First-principles data

We ran r2SCAN meta-GGA on Ag₆F₁₂Y (R3̄) and found that its Wulff shape elongation is 1, its particle flatness (Wulff model) is 1.06, its percentage area of the main crystallographic form in the equilibrium habit is 39 %, its Wulff-averaged surface energy is 0.32 J m-2, its formation energy of a 5-nanometer particle is -1.859 eV atom⁻¹ and its Wadell sphericity of the Wulff polyhedron is 0.93.
When the (111) surface of La4NiS3 (P2/c) (no spin) is calculated with r2SCAN meta-GGA, the workfunction is 2.49 eV.
We ran r2SCAN meta-GGA on CuO₄Pt₃ (Pm3̄n) and found that its calculated bandgap is 0.00 eV.
We ran r2SCAN meta-GGA on AcSi (Cmcm) and found that its largest site-resolved magnetic moment is 0.14 μ_B, its saturation magnetic polarisation Js is 0.00 T and its Fermi-level spin polarization magnitude is 0.00 %.
We ran r2SCAN meta-GGA on CGeMo₂ (P6₃/mmc) and found that its ρ_calc is 8.65 g/cm3, its decomposition energy (negative if stable) is 96 meV/atom, its cohesive energy Ec is 5.75 eV atom⁻¹ and its Fermi-level density of states is 0.51 per eV per atom.
We ran r2SCAN meta-GGA on a neutral N vacancy in Hf6ON2 (P-31m) and found that its vacancy-induced change in total magnetic moment is 0.00 μ_B.
When Cl₂Cu₃S (Imm2) is calculated with r2SCAN meta-GGA, the Fermi-level density of states is 0.593 per eV per atom.
We ran r2SCAN+rVV10 on the (110) face of B₂N₄Sr₃ (Pm3̄m) and found that its workfunction is 2.70 eV.
We ran r2SCAN meta-GGA on Al3BC (P63/mmc) and found that its bulk modulus B is 153 GPa.
When La₅Se₇ (C2/m) is calculated with r2SCAN meta-GGA, the formation energy is -2.31 eV atom⁻¹.
We ran r2SCAN meta-GGA on the (001) face of AlGaMg (Pnma) and found that its γ_surf is 0.86 J m-2.
We ran r2SCAN meta-GGA on the (041) face of HfN₅Ta₂ (Cmcm) and found that its γ_surf is 0.64 J m-2.
We ran HSE06 hybrid DFT on Ba₂O₆SrW (C2/m) and found that its calculated bandgap is 4.32 eV.
We ran r2SCAN meta-GGA on KLaF4 (Pnma) and found that its cell volume per atom is 15.8 Å³ per atom.
We ran r2SCAN+U on Mg32V7MoO40 (P4/m) and found that its cell volume per atom is 9.5 Å³ per atom.
When Li6Ir7Te14 (P-3m1) is calculated with r2SCAN+D4, the cell volume per atom is 21.7 Å³ per atom.
We ran r2SCAN meta-GGA on CoTc₃ (Pmmn) (remark: the magnetic order is undecided) and found that its largest site-resolved magnetic moment is 1.63 μ_B, its saturation magnetic polarisation Js is 0.31 T, its Fermi-level spin polarization magnitude is 20 % and its magnetic energy difference ΔE = E_other − EFM (lowest-energy other order) is 1 meV per magnetic atom.
When the (110) surface of MgCd3Te4 (P-43m) is calculated with r2SCAN+rVV10, the γ_surf is 0.40 J m-2.
We ran r2SCAN meta-GGA on the (111) face of GeOs₅TaTi₃ (P2₁/m) and found that its γ_surf is 2.85 J m-2.
We ran r2SCAN+rVV10 on the (210) face of PbPtTl (P4/mbm) and found that its workfunction is 4.01 eV.
We ran HSE06 hybrid DFT on Cd2Be3Se4S (P1) and found that its calculated smallest direct band-gap energy Eg,dir is 3.26 eV and its calculated E_gap with SO coupling is 3.15 eV.
When (COS)(PF5)7 (P3m1) is calculated with r2SCAN+rVV10, the calculated smallest direct band-gap energy Eg,dir is 5.69 eV.
We ran HSE06 hybrid DFT on Bi₂O₃ (P2₁2₁2) and found that its calculated smallest direct band-gap energy Eg,dir is 3.26 eV. When Bi2O3 (β, tetragonal, P-421c) is measured, the band gap is 2.58 eV.
We ran r2SCAN meta-GGA on AgAlS₆Te₂Zn₆ (Pmn2₁) and found that its formation energy is -0.83 eV atom⁻¹.
When C₂TaZr (R3̄m) is calculated with a learned potential, on slabs that it relaxed and DFT didn't, the ⟨γ⟩_Wulff (MLIP-relaxed slabs, not DFT-relaxed) is 2.05 J m-2, the Wulff area fraction of the main facet family from slabs relaxed with a machine-learning potential but not with DFT is 100 %, the flatness of the equilibrium crystal shape from slabs relaxed with a machine-learning potential rather than DFT is 1, the equilibrium crystal shape (ECS) elongation from MLFF-relaxed slabs without DFT relaxation is 1.01 and the sphericity of the equilibrium crystal shape from slabs relaxed with a machine-learning potential rather than DFT is 0.81.
We ran a search for hops corrected in HSE06 (with a learned potential, which alone relaxed some or all structures) on ilmenite-type MgO₃Ti (ion: O, by: vacancy, directions: 1) (remark: here with no correction for the supercell's size) and found that its HSE06 hybrid-functional diffusion barrier of oxygen vacancies along the easiest route is 0.74 eV.
We ran r2SCAN+rVV10 on ordered Hf₀.₅Ti₁.₅N (Amm2) and found that its bulk modulus B is 213 GPa.
When the (101) surface of NaLiMgSnSe4 (I-4) is calculated with r2SCAN+rVV10 (remark: may be polar), the γ_surf is 0.49 J m-2.
When Al₅P₃Te₃ (Cc) is calculated with HSE06 hybrid DFT, the calculated smallest direct band-gap energy Eg,dir is 1.32 eV and the calculated E_gap with SO coupling is 1.19 eV.
When O₁₆Sb₅Ta₃ (P1̄) is calculated with r2SCAN meta-GGA, the cell volume per atom is 13.5 Å³ per atom.
We ran r2SCAN+rVV10 on NaNiPtSi₃ (P3̄m1) and found that its rigidity modulus is 22 GPa and its Young's modulus of elasticity is 57 GPa.
We ran an estimate of Ce³⁺'s light (PBEsol ΔSCF and a learned potential's force constants, scaled to measurement) on Ba2SnS4 (P21/c) and found that its est. Ce(III) 5d-to-4f transition energy in emission is 2.46 eV.